Calculated properties

Q: What does DFT (r2SCAN) give for Cd substituting for Sn (Cd_Sn) in AuPdSn4 in P4/mmm (x_Cd = 25%)?
A: The a-axis lattice constant is 4.594 Å, the c-axis lattice parameter is 6.580 Å, the avg. dopant–NN distance (10 neighbors) is 3.088 Å and the change in cell volume per atom is -3.317 %.

Task: estimate the DFT (PBEsol) result for Pd substituting for Ni (site 2 of 2) in Fe3Co2Ni2 in R3m (25% Pd).
Answer: a-axis lattice constant 2.507 Å, c-axis lattice parameter 43.02 Å, avg. dopant–NN distance (12 neighbors) 2.577 Å and change in cell volume per atom 4.061 %

Q: What does DFT (r2SCAN) give for Sb substituting for Ni (Sb_Ni) in NiO3Ti in R3c (1 of 8 replaced) (remark: not the ground state)?
A: The a-axis lattice constant is 5.092 Å, the c-axis lattice parameter is 13.76 Å, the avg. dopant–NN distance (6 neighbors) is 2.215 Å and the change in cell volume per atom is 3.059 %.

Q: What does DFT (r2SCAN) give for Sn substituting for Ta (Sn_Ta) in PTa in I41md (1 of 18 replaced)?
A: The a-axis lattice constant is 3.337 Å, the avg. dopant–NN distance (6 neighbors) is 2.657 Å and the change in cell volume per atom is 1.353 %.

Q: What does DFT (r2SCAN) give for Be substituting for Ga (Be_Ga) in B2 CoGa (1 of 16 replaced)?
A: The a-axis lattice constant is 2.830 Å, the avg. dopant–NN distance (8 neighbors) is 2.418 Å and the change in cell volume per atom is -1.465 %.

Task: estimate the DFT (r2SCAN) result for GaNb4Se2Te6 in Imm2.
Answer: a-axis lattice constant 7.839 Å, b-axis length 7.971 Å and c-axis lattice parameter 11.04 Å

Q: What does DFT (r2SCAN) give for As substituting for Se (As_Se) in H2HfSe in R3m (1 of 16 replaced)?
A: The a-axis lattice constant is 3.470 Å, the c-axis lattice parameter is 13.75 Å, the avg. dopant–NN distance (14 neighbors) is 2.873 Å and the change in cell volume per atom is -0.130 %.

Q: What does DFT (PBEsol) give for NaH3N2C2O3 in Cm?
A: The a-axis lattice constant is 9.962 Å, the b-axis length is 12.88 Å and the c-axis lattice parameter is 7.470 Å.

In experiments on La2Mn2O3Se2 (I4/mmm), a = 4.139 Å (powder, 295 K, combined X-ray and neutron Rietveld refinement).
Q: What does DFT (PBEsol) give for La2Mn2O3Se2 in I4/mmm (remark: not the ground state)?
A: The a-axis lattice constant is 4.031 Å, the c-axis lattice parameter is 18.70 Å, the calculated density is 6.488 g/cm^3, the mean nearest-neighbour distance is 2.321 Å and the minimum nearest-neighbour distance is 2.015 Å.

Q: What does DFT (PBEsol) give for GeSi5 in P2/c?
A: The a-axis lattice constant is 5.478 Å, the b-axis length is 5.478 Å, the c-axis lattice parameter is 8.660 Å, the calculated density is 2.870 g/cm^3, the mean nearest-neighbour distance is 2.363 Å and the cell angle beta (conventional cell) is 108.4 °.

In experiments on AgLa3S7Sn (P63), a = 10.378, c = 5.99 Å (hexagonal).
Q: What does hybrid DFT (HSE06) give for AgLa3S7Sn in P63?
A: The a-axis lattice constant is 10.46 Å and the c-axis lattice parameter is 6.036 Å.

Task: estimate the DFT (r2SCAN) result for monoclinic C5V6 in C2/m.
Answer: a-axis lattice constant 5.089 Å, b-axis length 8.781 Å and c-axis lattice parameter 5.066 Å

Task: estimate the DFT (PBEsol) result for a (010)-oriented film of SiTi (with a thickness of about 8 Å).
Answer: a-axis lattice constant 3.625 Å, b-axis length 3.794 Å, mean nearest-neighbour distance 2.625 Å and z_max − z_min of the atomic positions 6.129 Å

In the lab, RhSn4 (I41/acd) shows c = 22.8 Å (295 K, X-ray diffraction).
Q: What does DFT (r2SCAN) give for RhSn4 in I41/acd?
A: The a-axis lattice constant is 6.290 Å, the c-axis lattice parameter is 23.58 Å, the calculated density is 8.227 g/cm^3, the mean nearest-neighbour distance is 2.746 Å and the minimum nearest-neighbour distance is 2.746 Å.

Experimentally, CoSiV (Pnma) has a = 5.941 Å (powder, Guinier X-ray diffraction, on the paper's own axes).
Q: What does DFT (r2SCAN) give for CoSiV in Pnma?
A: The a-axis lattice constant is 5.930 Å, the b-axis length is 3.517 Å, the c-axis lattice parameter is 6.772 Å, the calculated density is 6.489 g/cm^3, the mean nearest-neighbour distance is 2.316 Å and the minimum nearest-neighbour distance is 2.225 Å.

Task: estimate the DFT (r2SCAN) result for Ag substituting for Ir (Ag_Ir) in AlIr2Mg3Y3 in P31m (1 of 6 replaced).
Answer: a-axis lattice constant 7.338 Å, c-axis lattice parameter 4.208 Å, avg. dopant–NN distance (9 neighbors) 3.057 Å and change in cell volume per atom 1.930 %